{"formula": "Sc3AlO6", "sg": "R3", "xc": "MACE-MPA-0 (machine-learned potential)", "bulk modulus [GPa]": 178}
{"formula": "gallium(III) nitride", "case": "+0.5% biaxial strain in the (0001) plane", "xc": "PBEsol+D3(BJ)", "volume [Å³/atom]": 11.4, "measured": "unstrained GaN (P63mc): volume = 11.52 Å³/atom (diffraction)"}
{"formula": "Pb2MgSe2Te", "sg": "P-3m1", "case": "+2.4% uniaxial strain along [0001]", "xc": "PET-MAD-S 1.6 (machine-learned potential)", "lowest optical phonon at the zone centre (negative if imaginary) [cm⁻¹]": 42.26}
{"formula": "O3-NaRhO2", "sg": "R-3m", "case": "+3% biaxial strain in the (0001) plane", "xc": "GW (G0W0@PBE)", "calculated band gap [eV]": 2.25, "measured": "unstrained NaRhO2 (R-3m): band gap = 1.8 eV (298 K, UV-vis diffuse reflectance)"}
{"formula": "Pb2TiSnO6 (lead titanium tin oxide)", "sg": "P4/mmm", "xc": "PBE", "remark": "doubtful", "hole mass (harmonic mean over directions) [m_e]": 0.528}
{"formula": "WNbSiGe", "sg": "Pmm2", "xc": "PBEsol", "density of states within about 0.2 eV of the Fermi level [states/eV per atom]": 0.508}
{"formula": "intermetallic MnFe4", "sg": "Fmmm", "xc": "r²SCAN+rVV10", "density of states within about 0.2 eV of the Fermi level [states/eV per atom]": 0.636, "spin polarisation near the Fermi level [%]": 13.98, "largest spin moment on one atom [μB]": 2.525}
{"formula": "cubic SrRuO3", "sg": "Pm-3m", "case": "at 6 GPa", "xc": "PBE", "remark": "not the ground state", "magnetic moment [μB/atom]": 0.38, "measured": "SrRuO3 (orthorhombic perovskite, Pnma) at ambient pressure: saturation moment per atom = 0.28 μB"}
{"formula": "dimanganese boride", "sg": "I4/mcm", "xc": "PBE", "density of states within about 0.2 eV of the Fermi level [states/eV per atom]": 0.880}
{"formula": "CsHg4As3 (cesium mercury arsenide)", "sg": "P4/mmm", "xc": "PET-MAD-S 1.6 (machine-learned potential)", "remark": "doubtful: it relaxed to a cell whose proportions differ from the given one's by over 8%", "lowest optical phonon at the zone centre (negative if imaginary) [cm⁻¹]": -33.53}
{"formula": "Ga5PAs4", "sg": "R3m", "case": "-1% biaxial strain in the (0001) plane", "xc": "r²SCAN+D3(BJ)", "electron effective mass [m_e]": 0.06}
{"formula": "InNa3O2", "sg": "Pmmm", "xc": "PBE", "remark": "doubtful: it includes the strain energy of another functional's geometry", "formation energy [eV/atom]": -1.01}
{"formula": "Na3InF6", "sg": "Fm-3m", "case": "at 10 GPa", "xc": "HSE06@PBE", "calculated smallest direct gap [eV]": 7.312}
{"formula": "Ga2AlN3 (gallium aluminum nitride)", "sg": "P3m1", "case": "-0.5% biaxial strain in the (0001) plane", "xc": "PBEsol", "volume [Å³/atom]": 11.0}
{"formula": "niobium diselenide", "case": "2D slab", "xc": "PET-OMat-S (machine-learned potential)", "remark": "without LO-TO splitting", "highest zone-center phonon [cm-1]": 283}
{"formula": "LiAgCl2 (lithium silver chloride)", "sg": "Pmn2_1", "xc": "PET-MAD-S 1.6+D3(BJ) (machine-learned potential)", "formation energy [eV/atom]": -1.36}
{"formula": "Al2AsSb", "sg": "P3m1", "xc": "PBE", "calculated band gap [eV]": 0.33}
{"formula": "Si3GeSn2", "sg": "Imm2", "xc": "MACE-MPA-0 (machine-learned potential)", "elastic Debye temperature [K]": 295.4}
{"formula": "MgScSe2I", "sg": "I-4m2", "case": "+1.5% shear strain between [001] and [100]", "xc": "PBEsol", "remark": "without LO-TO splitting", "highest zone-center phonon [cm-1]": 295}
{"formula": "ordered Al0.25In0.75N", "sg": "Pm-3m", "case": "on the lattice of ScIn3N4", "xc": "PBE", "mean distance to the nearest neighbour [Å]": 2.334, "mean distance from the Al site to its 6 nearest neighbours [Å]": 2.334}
{"formula": "intermetallic AgIn", "sg": "Pm", "case": "+1.6% biaxial strain in the (001) plane", "xc": "PBEsol", "remark": "doubtful: this method may have relaxed the cell to another structure than the given one", "density of states within about 0.2 eV of the Fermi level [states/eV per atom]": 0.306}
{"formula": "ordered Mg0.5Zn0.5O", "sg": "C2", "xc": "PW91", "calculated smallest direct gap [eV]": 1.938, "measured": "Mg0.5Zn0.5O (alloy, P63mc): band gap = 4.5 eV (film)"}
{"formula": "wurtzite silicon carbide", "case": "-0.5% uniaxial strain along [0001]", "xc": "PBE", "energy relative to the unstrained cell [meV/atom]": 0.446, "uniaxial stress, positive in tension [GPa]": -2.646}
{"formula": "orthorhombic lead dichloride", "case": "+1.6% uniaxial strain along [100]", "xc": "r2SCAN", "energy relative to the unstrained cell [meV/atom]": 0.581, "uniaxial stress, positive in tension [GPa]": 0.436}